DFT results

According to DFT (LDA), IrCo intermetallic (R-3m) (uniaxial strain ∥ [11-20]: +2.4%) (remark: doubtful) has an E_strained − E_unstrained of 10.54 meV atom⁻¹. At the PET-OMat-S (machine-learned potential) level, RuCo2Ni2Si10 (ruthenium cobalt nickel silicide) (R3m) (+3.6% (0001) biaxial strain) shows a V/N of 14 A^3/atom. According to PET-OMat-S (machine-learned potential), c-In2O3 has a V/N of 14 A^3/atom. Experimentally, it has a volume of 12.94 Å³/atom (diffraction). At the DFT-PBEsol level, wurtzite GaP (+1.5% (11-20) biaxial strain) (remark: without LO-TO splitting) shows a highest-frequency Γ mode without LO–TO splitting of 352 cm-1. Experimentally, unstrained GaP (zinc blende, F-43m) has a highest zone-centre phonon of 367 cm⁻¹ (Raman spectroscopy). At the DFT-PBEsol level, a free-standing 2D crystal of MoO3 (molybdenum oxide) (biaxial in-plane strain ε = +0.75%) shows an average nearest-neighbour interatomic distance of 1.762 Å, a thickness d from the bottommost to the topmost atom of 6.224 Å and a distance from molybdenum to the closest atom in its first coordination shell of 1.673 Å. At the DFT-PBE level, Cr3Fe2NiC (chromium iron nickel carbide) (Fd-3m) shows a cell length a of 10.58 Å. According to rVV10, Sn4Ge4Te9S3 (P1) (uniaxial strain ∥ [100]: -1.5%) has an E_strained − E_unstrained of 0.876 meV atom⁻¹ and a σ_uniaxial (tensile > 0) of -0.586 GPa. At the rigid-ion Morse (force field) level, quartz-type GeO2 (external pressure of 4.5 GPa) shows a V/N of 14 A^3/atom. As measured, GeO2 (P3121) at ambient pressure has a volume of 13.54 Å³/atom (298 K, diffraction). At the DFT (r2SCAN) level, YLaCl6 (yttrium lanthanum chloride) (P-6) (+2% (0001) biaxial strain) shows a cell length a of 7.612 Å, a lattice parameter c of 4.122 Å, a mass density of 3.536 g/cc, an average nearest-neighbour interatomic distance of 2.855 Å, a distance from chlorine to the closest atom in its first coordination shell of 2.811 Å and a maximum first-shell bond length around chlorine of 3.479 Å. At the PBE+D3(BJ) level, In2Ga2Se3Te (Cm) (+3% biaxial strain in the (100) plane) shows a cell length a of 16.14 Å, a unit-cell edge length b of 4.109 Å, a lattice parameter c of 7.133 Å, a mass density of 5.210 g/cc, an average nearest-neighbour interatomic distance of 2.579 Å and a distance from selenium to the closest atom in its first coordination shell of 2.496 Å. At the DFT-PBEsol level, PbCl2-type ThO2 shows a heat of formation of -3.8 eV atom⁻¹. In experiments on ThO2 (face-centered cubic, Fm-3m), the formation enthalpy is -293.2 kcal/mol, or -4.238 eV/atom (298 K). At the DFT (r2SCAN) level, Au3Cu5O4 (gold copper oxide) (C2) shows a heat of formation of -0.3 eV atom⁻¹. At the DFT-PBE level, AuScSe2 (gold scandium selenide) (I41/amd) shows a heat of formation of -0.9 eV atom⁻¹. At the DFT (r2SCAN) level, Mg3PAs (Cmme) shows a computed bandgap energy of 0.9 eV. At the DFT (LDA) level, ZrCo6Ge3Si3 (P-6m2) (remark: doubtful: it includes the strain energy of another functional's geometry) shows a heat of formation of -0.5 eV atom⁻¹. According to PBE+D3(BJ), NbTe2 (niobium telluride) (Pa-3) has a computed bandgap energy of 0.0 eV. Experimentally, NbTe2 (phase not stated) has a band gap of 0 eV (metallic, no gap).